First-principles data

With PET-OMAD-S (machine-learned potential), we obtain for ZrTiO4 (space group Cmmm) (+1.5% uniaxial strain along [010]) an energy relative to the unstrained structure of 3.005 meV/atom and a σ (uniaxial, tension positive) of 5.500 GPa. Calculations on ScAlO3 (scandium aluminate) (space group R3c, No. 161) ((0001) plane strained biaxially by +1%) with DFT (PBE) yield a unit-cell edge length a of 5.163 angstrom, a cell parameter along the c axis of 13.23 angstrom, a density of 3.913 g/cm3, a mean nearest-neighbor separation of 1.939 angstrom, a distance from scandium to the closest atom in its first coordination shell of 2.090 angstrom and a longest center-to-vertex distance in the Sc coordination polyhedron of 2.217 angstrom. In the lab, unstrained ScAlO3 (perovskite, Pnma) shows a density of 4.28 g/cm³. With DFT (PBEsol), we obtain for TiNi15Al4 (space group P4/mmm, No. 123) ((110) plane strained biaxially by +0.75%) an energy relative to the unstrained structure of 1.428 meV/atom and an average in-plane stress (σ_xx + σ_yy)/2 (tensile > 0) of 2.864 GPa. Calculations on a nanosheet of ZnO (zinc(II) oxide) (biaxial in-plane strain ε = +1.5%) with HSE06@PBE yield a calculated E_g^dir of 4.695 eV. With DFT (PBEsol), we obtain for TaP (space group P-6m2) (remark: without LO-TO splitting) a maximum zone-center phonon frequency (no LO-TO splitting) of 367 cm⁻¹. In the lab, TaP (non-centrosymmetric body-centred tetragonal (NbAs type), I41md) shows a highest zone-centre phonon of 410.9 cm⁻¹ (single crystal, 300 K, polarized micro-Raman). Calculations on HfZrCrN3 (space group I4mm, No. 107) with DFT-LDA yield an electronic DOS in a window of about ±0.2 eV centered on the Fermi energy of 0.350 states/eV per atom, a spin polarisation in the vicinity of the Fermi level of 4.28 % and a highest spin moment of any atom of 2.534 μB. Calculations on Ba3Sn2 (space group P4_32_12, No. 96) (uniaxial [001] strain of -0.5%) with PBE+D3(BJ) yield a calculated E_g^dir of 0.600 eV. With DFT (PBE), we obtain for NaBa2Ta3O10 (space group P4/mmm, No. 123) a density of 6.686 g/cm3, a mean nearest-neighbor separation of 2.116 angstrom, a unit-cell edge length a of 3.960 angstrom, a cell parameter along the c axis of 15.84 angstrom and a mean distance between the barium site and the 12 closest atoms of 2.891 angstrom. Calculations on FeCo2Ni (space group P4/mmm, No. 123) with EAM (force field) yield a Voigt–Reuss–Hill shear modulus of 57.15 GPa, a VRH Young's modulus of 153.3 GPa, an elastic tensor component C11 of 192.0 GPa, an elastic tensor component C12 of 144.9 GPa, an elastic tensor component C13 of 146.7 GPa and an elastic tensor component C33 of 190.2 GPa. Calculations on WSiC2 (space group I-42d, No. 122) ((001) biaxial strain, ε_∥ = +2%, ε_⊥ = 0) with DFT (PBEsol) yield a mean nearest-neighbor separation of 1.956 angstrom, a distance from silicon to the closest atom in its first coordination shell of 1.922 angstrom and a longest center-to-vertex distance in the Si coordination polyhedron of 1.922 angstrom. Calculations on KBiHf2O6 (space group Pmm2, No. 25) (uniaxial [010] strain of +1.5%) with DFT (PBE) yield a volume per atom of 14.5 Å³ per atom. Calculations on In4Ga3P2As5 (space group R3m) (-2.4% biaxial strain in the (0001) plane) with DFT (PBE) yield a unit-cell edge length a of 4.094 angstrom, a cell parameter along the c axis of 73.22 angstrom, a density of 5.179 g/cm3, a mean nearest-neighbor separation of 2.516 angstrom, a distance from gallium to the closest atom in its first coordination shell of 2.471 angstrom and a longest center-to-vertex distance in the Ga coordination polyhedron of 2.501 angstrom. Calculations on Sn3CdO4 (space group Cm, No. 8) with GW (G0W0 from PBE) yield a calculated band gap of 1.41 eV. With PBE+D3(BJ), we obtain for 1T-SnSSe a volume per atom of 24.0 Å³ per atom. Calculations on NbMoCSi (space group Pmm2, No. 25) with MACE-MPA-0 (machine-learned potential) (remark: without LO-TO splitting) yield a maximum zone-center phonon frequency (no LO-TO splitting) of 360 cm⁻¹. Calculations on ZrVCl6 (space group Fm-3m) with SevenNet-0 (machine-learned potential) (remark: not the ground state) yield a formation energy of -1.52 eV/atom. With DFT (PBE), we obtain for ordered K0.6Na0.4Cl (space group Immm, No. 71) (uniaxial [010] strain of -0.5%) an energy relative to the unstrained structure of 0.089 meV/atom and a σ (uniaxial, tension positive) of -0.204 GPa. With DFT (PBE), we obtain for Cu2TlInSe4 (space group I-4, No. 82) (uniaxially strained by +2.4% along [001], zero transverse strain) a mean nearest-neighbor separation of 2.529 angstrom, a distance from copper to the closest atom in its first coordination shell of 2.464 angstrom and a longest center-to-vertex distance in the Cu coordination polyhedron of 2.470 angstrom. With DFT (PBEsol), we obtain for tetragonal BaTiO3 (space group P4mm) (remark: doubtful) a volume per atom of 12.8 Å³ per atom. As measured, it has a volume of 12.86 Å³/atom (diffraction). Calculations on WGe2SiO8 (space group Immm) (+2.4% biaxial strain in the (001) plane) with DFT-LDA yield a volume per atom of 9.9 Å³ per atom. With DFT (PBEsol), we obtain for K4CuAgP2 (space group C2/m, No. 12) an electron effective mass of 0.37 m₀. With DFT (PBEsol), we obtain for SnGeSb2Te5 (space group P1, No. 1) (P1 site ordering, fraction of unlike pairs = 44%) a density of 6.402 g/cm3, a mean nearest-neighbor separation of 2.918 angstrom, a unit-cell edge length a of 7.407 angstrom, a lattice constant b of 7.408 angstrom and a cell parameter along the c axis of 11.32 angstrom. Experimentally, SnGeSb2Te5 (trigonal, P-3m1) has a density of 6.46 g/cm³ (X-ray density). Calculations on TaCr5N6 (space group C2/m) with DFT (PBE) yield a calculated band gap of 0.00 eV. With PET-OMAD-S+D3(BJ) (machine-learned potential), we obtain for ordered Si0.5Ge2.5N4 (space group Pm, No. 6) ((010) plane strained biaxially by -3%) a volume per atom of 11.3 Å³ per atom.